DFT results

At the HSE06@PBE level, the (11-20) surface of Cs2PdC2 [P-3m1] (11.5 Å film) shows a computed lowest direct bandgap of 2.443 eV.

According to GGA-PBEsol, Cr3Ga [Pm-3n] has an average volume per atom of 11.7 Å³/atom. When it is measured, the volume is 12.58 Å³/atom (diffraction).

At the GGA-PBEsol level, AlCuTe2 [R-3m] shows a formation enthalpy of -0.15 eV/atom.

At the GGA-PBEsol level, CHfNZr(11-20) [R3m] (6.5 Å slab) shows a ⟨d_NN⟩ of 2.134 angstrom, a film thickness measured between the outermost atomic centers of 4.810 angstrom and a shortest nearest-neighbor distance of 2.094 angstrom.

According to HSE, hexagonal diamond Si(0001) [P63/mmc] (15.9 Å film with H-terminated surfaces) has a VBM depth below vacuum of 4.88 eV.

According to HSE06@PBE, a (111)-oriented film of CdF2 (≈10 Å thick, F → H substitution at the outermost F sites) has an EA of 3.13 eV.

According to GGA-PBEsol, Ge2IrPt(100) [Pmn21] (3.7 Å slab) has a computed band gap of 0.00 eV.

At the r²SCAN level, Vac_Ag[0] in AgNb3 [P2/m] (cell size N_atoms = 32) shows a mean outward displacement of first-shell atoms from the defect site of -0.038 angstrom and a greatest distance moved by any host atom of 0.191 angstrom.

At the GGA-PBEsol level, BiSb3Se2Te4(010) [Cm] (6.3 Å slab) shows a surface energy per unit area of 0.44 J m-2.

At the GGA-PBE level, Al2Ti(111) [Fm-3m] (14.2 Å slab) (remark: doubtful: the cells may differ in a second way, such as a distortion that only some of them made, so their differences needn't come from the stated change) shows a surface energy per unit area of 0.36 J m-2.

According to HSE, a (001) film of Rb2CaH4 (about 15 Å thick, with Cl for the outermost H) has an EA of 1.13 eV.

According to GGA-PBE, Fe_Ir[0] in CuFeIr4Se8 [F-43m] (28-atom supercell, referenced to the pure elements) (remark: not the ground state) has an energy of formation of 0.26 eV.